MgZnSn2O6 (R3), -1.2% biaxial strain in the (0001) plane | PBEsol | strain normal to the (0001) plane: 1.048 %
Ta3Ga (Cmmm) | PET-OMat-S (machine-learned potential) | formation energy: -0.09 eV per atom
CeRhCd2In3 (P-4m2) | PBE (remark: doubtful: it includes the strain energy of another functional's geometry) | formation energy: -0.32 eV per atom
W3MoO12 (P4/mmm), -0.5% biaxial strain in the (001) plane | PBEsol | energy relative to the unstrained cell: 1.809 meV/atom | mean in-plane stress, positive in tension: -3.490 GPa
SrZrI2 (P-3m1) | SevenNet-l3i5 (machine-learned potential) | lowest optical phonon at the zone centre (negative if imaginary): 68.70 cm⁻¹
GeSi3 (R3m), -1.5% biaxial strain in the (0001) plane | revPBE | calculated smallest direct gap: 1.385 eV
WMoSTe3 (P3m1), -2% uniaxial strain along [11-20] | rev-vdW-DF2 | mean transverse strain: 0.370 %
NiAgCu2 (I-4m2), +1.2% uniaxial strain along [110] | PBEsol | volume: 12.4 Å³ per atom
Sr2Zr2Ir4Ga (C2/m) | optB88-vdW | formation energy: -0.52 eV per atom
CrSi2-type HfSn2, +2.4% biaxial strain in the (0001) plane | r2SCAN | volume: 23.2 Å³ per atom
GeTi2O4 (Fd-3m) | PBE | magnetic moment: 0.23 μB per atom
TiSi3O8 (C222) | r2SCAN (remark: doubtful: it includes the strain energy of another functional's geometry) | formation energy: -2.91 eV per atom
W5Mo3 (P2), at 16 GPa | r2SCAN | longest distance from Mo to its first shell of neighbours: 2.702 Å | change in volume: -4.681 %
Sn3SiC4 (P-43m), +0.8% biaxial strain in the (001) plane | LDA (remark: without LO-TO splitting) | highest zone-center phonon: 697 cm⁻¹
zinc metasilicate (ZnSiO3) (Ibam), -1.5% biaxial strain in the (001) plane | PBE | volume: 14.2 Å³ per atom; vs experiment: unstrained ZnSiO3 (C2/c): volume = 11.05 Å³/atom (diffraction)
TaNbRu5Co (Immm) | MACE-MPA-0 (machine-learned potential) | formation energy: -0.14 eV per atom
Mn3Ag4ZnO8 (C2/m) | r2SCAN | magnetic moment: 0.69 μB per atom
Li2SbNbO6 (Amm2) | SevenNet-0 (machine-learned potential) (remark: without LO-TO splitting) | highest zone-center phonon: 858 cm⁻¹
Cs2IBr (Fm-3m) | r2SCAN | calculated band gap: 4.80 eV
Nb4Te3 (R-3m) | r2SCAN+rVV10 | volume: 21.2 Å³ per atom
HgSWO6 (P-421m) | rev-vdW-DF2 | formation energy: -1.33 eV per atom
InBSb2 (P-4m2) | PBEsol+SOC (remark: doubtful) | density of states within about 0.2 eV of the Fermi level: 0.124 states/eV per atom
Na2ZrWS4 (P-6m2) | PET-OMAD-S (machine-learned potential) | formation energy: -1.11 eV per atom
Fe4Co3Ni (I4/mmm) | PBE | formation energy: -0.02 eV per atom